{"formula": "AgBi9Nb4W4O36", "sg": "Pm, no. 6", "xc": "DFT (r2SCAN)", "formation enthalpy [eV/atom]": -2.03}
{"formula": "Rb2Cu2ZrTe4", "sg": "C222, no. 21", "case": "(0 1 0) slab", "xc": "r²SCAN+rVV10", "ionization energy [eV]": 2.25}
{"formula": "RuSiAsP", "sg": "Pnma", "xc": "DFT (r2SCAN)", "net spin moment [μB/atom]": 0.00}
{"formula": "Ca3Sc2Si3O12 (calcium scandium silicate)", "sg": "Ia-3d, no. 230", "lab value": "volume 11.40 Å³/atom (diffraction)", "xc": "DFT (r2SCAN)", "volume per atom [Å3/atom]": 11.5}
{"formula": "HgZn4BeTe6", "sg": "Cm, no. 8", "xc": "r²SCAN+rVV10", "hydrogenic acceptor binding energy [meV]": 57.9, "effective acceptor Bohr radius a_A [Å]": 11.3, "donor level depth E_C − E_D (hydrogenic model) [meV]": 15.6, "hydrogenic donor radius [Å]": 42.3, "effective static dielectric constant seen by a point charge": 10.9}
{"formula": "LiAgZn4Al2O8", "sg": "P21", "xc": "DFT (r2SCAN)", "formation enthalpy [eV/atom]": -2.06}
{"formula": "Cs8Fe8SnSi15O48", "sg": "P1, no. 1", "case": "gap: HSE06, wavelength: 589, thickness: 500", "xc": "r²SCAN+U with independent particles and HSE06's gap, at 589 nm", "refractive index n at 589 nm (below the direct band gap)": 1.64, "refractive-index anisotropy Δn at 589 nm (when below the direct energy gap)": 0.005}
{"formula": "Y5Ag2Bi", "sg": "I4/mcm, no. 140", "xc": "DFT (PBEsol)", "compression modulus [GPa]": 62}
{"formula": "CoGa(BO3)2", "sg": "R-3", "xc": "DFT (r2SCAN)", "volume per atom [Å3/atom]": 8.2}
{"formula": "Li5Ta6Se12", "sg": "Cm, no. 8", "xc": "DFT (r2SCAN)", "remark": "the magnetic order is undecided", "largest site-resolved magnetic moment [μ_B]": 0.17, "volume magnetization μ_0M [T]": 0.03, "abs((N_↑ − N_↓)/(N_↑ + N_↓)) at E_F [%]": 96, "lowest energy among non-FM spin configurations, referenced to FM [meV per magnetic atom]": 1}
{"formula": "NaTlAgMgSbSe4", "sg": "R3m, no. 160", "xc": "r²SCAN+rVV10", "volume per atom [Å3/atom]": 25.5}
{"formula": "Ra2PdO3", "sg": "Immm, no. 71", "case": "(0 0 1) slab", "xc": "r²SCAN+rVV10", "surface formation energy [J m-2]": 0.58}
{"formula": "KTeF5 (potassium pentafluorotellurate)", "sg": "P4/nmm, no. 129", "lab value": "KTeF5 (Pbcm): density 3.55 g/cm³ (pycnometry in perfluorotetralin)", "xc": "DFT (r2SCAN)", "mass per unit volume [g cm⁻³]": 3.78, "energy above the lowest-energy combination of other phases [meV atom⁻¹]": 6, "cohesion energy [eV/atom]": 3.64}
{"formula": "Cs2Rb2BaSrTh2O8", "sg": "Pma2, no. 28", "xc": "DFT (r2SCAN)", "volume per atom [Å3/atom]": 20.8}
{"formula": "Bi11CmGe12Te36", "sg": "P321", "xc": "r²SCAN+rVV10", "remark": "the magnetic order is undecided", "largest site-resolved magnetic moment [μ_B]": 6.86, "volume magnetization μ_0M [T]": 0.04, "lowest energy among non-FM spin configurations, referenced to FM [meV per magnetic atom]": 0.0}
{"formula": "ThCu2Si2", "sg": "I4/mmm, no. 139", "xc": "DFT (r2SCAN)", "volume per atom [Å3/atom]": 16.5}
{"formula": "K8Sr8Sn8HCl38F", "sg": "P1, no. 1", "xc": "hybrid DFT (HSE06)", "calculated band gap E_g [eV]": 3.86}
{"formula": "Hg2CdZnS4", "sg": "I-42m, no. 121", "case": "(0 0 1) slab", "xc": "DFT (r2SCAN)", "ionization energy [eV]": 5.87}
{"formula": "LiY2SbO6", "sg": "P21/c, no. 14", "xc": "hybrid DFT (HSE06)", "calculated lowest direct bandgap [eV]": 6.22}
{"formula": "Mo3Ge2Si4", "sg": "Immm", "case": "(101) surface", "xc": "DFT (r2SCAN)", "surface formation energy [J m-2]": 2.09}
{"formula": "TiInB", "sg": "Cmmm, no. 65", "xc": "DFT (r2SCAN)", "mass per unit volume [g cm⁻³]": 6.22, "cohesion energy [eV/atom]": 5.01, "N(E_F) [per eV per atom]": 0.296}
{"formula": "Zr4W3Re5", "sg": "R-3m, no. 166", "case": "(0001) slab", "xc": "DFT (r2SCAN)", "surface formation energy [J m-2]": 2.98}
{"formula": "LiPdH", "sg": "P4/mmm, no. 123", "xc": "r²SCAN+rVV10", "compression modulus [GPa]": 92}
{"formula": "NaSiB", "sg": "P63/mmc, no. 194", "case": "(0001) slab, another cut", "xc": "DFT (r2SCAN)", "remark": "may be polar", "surface formation energy [J m-2]": 0.94}